{"formula": "Ga6TeS2Se3", "sg": "P321", "case": "-3.6% biaxial strain in the (0001) plane", "xc": "PBE+D3(BJ)", "mean atomic volume [Å^3/atom]": 23.4}
{"formula": "Ir₃La", "sg": "No. 166", "xc": "PBEsol+SOC", "DOS near E_F (about ±0.4 eV) [states/eV per atom]": 0.901}
{"formula": "PtZn", "sg": "No. 198", "xc": "TPSS", "mean atomic volume [Å^3/atom]": 14.5, "measured": "PtZn (P4/mmm): volume 14.40 Å³/atom (diffraction)"}
{"formula": "ordered In₀.₅Al₀.₅P₀.₅As₀.₅", "sg": "No. 156", "case": "+0.5% biaxial strain in the (0001) plane", "xc": "PBE0@PBE", "calculated minimum direct band gap [eV]": 2.584}
{"formula": "B₈FeMn", "sg": "No. 10", "case": "-3% uniaxial strain along [001]", "xc": "DFT (PBE)", "net magnetization [μ_B/atom]": 0.04}
{"formula": "BiCa₃O₈P", "sg": "No. 160", "xc": "DFT (PBEsol)", "mean atomic volume [Å^3/atom]": 13.6}
{"formula": "Mg₇Ti", "sg": "No. 187", "case": "+0.75% biaxial strain in the (0001) plane", "xc": "EAM (force field)", "E(ε) − E(0) [meV/atom]": 0.727, "average in-plane stress (σ_xx + σ_yy)/2 (tensile > 0) [GPa]": 0.697}
{"formula": "beta-Si3N4", "sg": "P63/m", "case": "-1.6% biaxial strain in the (10-10) plane", "xc": "DFT (PBEsol)", "remark": "without LO-TO splitting", "ω_max(Γ) [cm-1]": 1067, "measured": "unstrained Si3N4 (P63/m): highest zone-centre phonon 1047 cm⁻¹ (Raman)"}
{"formula": "CdO₇Si₂Sn", "sg": "No. 5", "case": "-0.75% biaxial strain in the (001) plane", "xc": "DFT (PBEsol)", "electron effective mass [mₑ]": 0.36}
{"formula": "C15 Al₂La", "xc": "DFT (PBEsol)", "mean atomic volume [Å^3/atom]": 21.9}
{"formula": "ReSSe", "sg": "No. 187", "xc": "rSCAN", "DOS near E_F (about ±0.2 eV) [states/eV per atom]": 0.808}
{"formula": "rock-salt HfN", "sg": "No. 225", "case": "+2.4% biaxial strain in the (001) plane", "xc": "WC", "calculated VBM–CBM gap [eV]": 0.00, "measured": "unstrained HfN (Fm-3m): band gap 0 eV (a metal, no gap)"}
{"formula": "α′-CoFe", "xc": "r2SCAN meta-GGA", "DOS near E_F (about ±0.2 eV) [states/eV per atom]": 0.354, "Fermi velocity averaged over the Fermi surface [10⁵ m/s]": 6.521, "near-E_F spin polarization [%]": -29.31, "largest single-site spin moment (m_max) [μ_B]": 3.034, "measured": "ordered moment 2.8 μB (for Fe, ordered alloy, approximate, neutron diffraction and magnetization)"}
{"formula": "YGaAl2N4", "sg": "Pm", "case": "on the lattice of InGaAl2N4", "xc": "BLYP", "electron effective mass [mₑ]": 0.27}
{"formula": "Ni3InBi", "sg": "P-6m2", "xc": "r2SCAN+rVV10", "remark": "doubtful: it includes the strain energy of another functional's geometry", "formation energy per atom [eV/atom]": 0.09}
{"formula": "CoNi2Cu", "sg": "P-6m2", "xc": "PET-OMat-S (machine-learned potential)", "K_0 [GPa]": 181}
{"formula": "ordered Sn₀.₅Si₀.₅C", "sg": "No. 186", "case": "-2.4% biaxial strain in the (0001) plane, other dimensions held", "xc": "DFT (PBE)", "minimum optical phonon frequency ω_min at the Γ point (imaginary modes negative) [cm-1]": 81.37}
{"formula": "CoRh", "sg": "No. 164", "case": "+1% uniaxial strain along [11-20]", "xc": "DFT (PBE)", "net magnetization [μ_B/atom]": 0.00}
{"formula": "T1-phase NaNbO₃", "sg": "No. 63", "case": "-3% biaxial strain in the (001) plane", "xc": "HSE06@PBE", "calculated VBM–CBM gap [eV]": 3.65, "measured": "unstrained NaNbO3 (Pbcm): band gap 3.4 eV (approximate typical value)"}
{"formula": "Ru₃TaW₄", "sg": "No. 123", "xc": "r2SCAN meta-GGA", "DOS near E_F (about ±0.2 eV) [states/eV per atom]": 0.863}
{"formula": "Mo₃S₆Se₂Ta", "sg": "No. 156", "case": "-3% biaxial strain in the (0001) plane", "xc": "PBE+D3(BJ)", "lattice strain Δd/d_0 of the (0001) planes [%]": 1.023}
{"formula": "ordered W₀.₅Mo₀.₅", "sg": "No. 67", "case": "+3% biaxial strain in the (100) plane", "xc": "DFT (PBE)", "calculated VBM–CBM gap [eV]": 0.00}
{"formula": "ordered W₀.₂₅Mo₀.₇₅Se₂", "sg": "No. 25", "case": "+1.5% biaxial strain in the (010) plane, other dimensions held", "xc": "optB88-vdW", "hole effective mass m_h* harmonically averaged over directions [mₑ]": 0.912, "E(ε) − E(0) [meV/atom]": 6.185, "average in-plane stress (σ_xx + σ_yy)/2 (tensile > 0) [GPa]": 2.988}
{"formula": "HfO₈Ta₃", "sg": "No. 71", "xc": "BLYP", "remark": "doubtful: it includes the strain energy of another functional's geometry", "formation energy per atom [eV/atom]": -2.96}
{"formula": "Pd", "sg": "Fm-3m", "case": "-2% biaxial strain in the (001) plane", "xc": "MACE-MPA-0 (machine-learned potential)", "E(ε) − E(0) [meV/atom]": 5.096, "average in-plane stress (σ_xx + σ_yy)/2 (tensile > 0) [GPa]": -2.812}
{"formula": "Ti", "sg": "No. 229", "xc": "DFT (PBEsol)", "unit-cell edge length a [angstrom]": 3.209, "mass per unit volume [g/cc]": 4.808, "mean nearest-neighbour (NN) spacing [angstrom]": 2.780, "measured": "a = 3.32 Å (bcc), density 4.4 g/cm³ (β, bcc, high-temperature phase)"}
{"formula": "As₃GaIn₂", "sg": "No. 119", "case": "+1.2% biaxial strain in the (001) plane", "xc": "PET-OMat-S (machine-learned potential)", "remark": "without LO-TO splitting", "ω_max(Γ) [cm-1]": 224}
{"formula": "galena (PbS)", "case": "at 3 GPa", "xc": "r2SCAN meta-GGA", "mean atomic volume [Å^3/atom]": 25.4, "measured": "PbS (Fm-3m) at ambient pressure: volume 25.86 Å³/atom (120 K, diffraction)"}
{"formula": "BiSb₃Se₂Te₄", "case": "2D sheet", "xc": "DFT (PBE)", "ionization potential [eV]": 5.11}
{"formula": "ordered Mg₀.₂₅Zn₀.₇₅O", "sg": "No. 156", "xc": "PET-MAD-S 1.6 (machine-learned potential)", "mean atomic volume [Å^3/atom]": 11.8}
{"formula": "ClFLi₂", "sg": "No. 123", "xc": "revTPSS", "mean atomic volume [Å^3/atom]": 12.9}
{"formula": "KNi₃O₁₂V₄", "sg": "No. 148", "xc": "PBE+U", "net magnetization [μ_B/atom]": 0.15}